Calculated properties

According to r²SCAN, beta-NaFeO2-type ZnGeN2 (+2% uniaxial strain along [100]) has a cell volume per atom of 11.5 A^3/atom. Measurements on unstrained ZnGeN2 (Pna21) find a volume of 11.40 Å³/atom (diffraction).
At the PET-OMat-S (machine-learned potential) level, Ba2Rh2Zn (space group R-3m) (-1.6% biaxial strain in the (0001) plane) shows a cell volume per atom of 33.4 A^3/atom.
At the RPA@r2SCAN level, YPd (space group Cmcm) shows a formation energy per atom of -0.91 eV/atom. Experiment gives YPd (phase not stated) a formation enthalpy of -190 kJ/mol (298 K, high temperature calorimetry).
At the SevenNet-l3i5 (machine-learned potential) level, YAgOS (space group R-3m) (remark: without LO-TO splitting) shows a highest phonon wavenumber at q = 0 (without LO–TO splitting) of 474 cm⁻¹.
According to GGA-PBEsol, ordered RhAsSe0.75S0.25 (space group R3) has a mean electronic dielectric constant ε∞ of 20.57 and a n∞ (orientational average) of 4.536.
According to r²SCAN, KAgBr2 (space group P4/nmm) has a ρ of 3.835 g/cm³, an avg. NN distance rNN of 2.818 Å, a lattice constant a of 5.201 Å, a unit-cell parameter c of 9.818 Å and a mean distance between the potassium site and the 14 closest atoms of 3.886 Å.
At the HSE06+BSE level, GaAl2P3 (space group P3m1) (at 8 GPa) shows a refractive index at λ = 589 nm from the Bethe–Salpeter equation of 3.188.
At the SCAN+rVV10 level, TaCr2 (space group Fd-3m) shows a calculated energy band gap of 0.00 eV.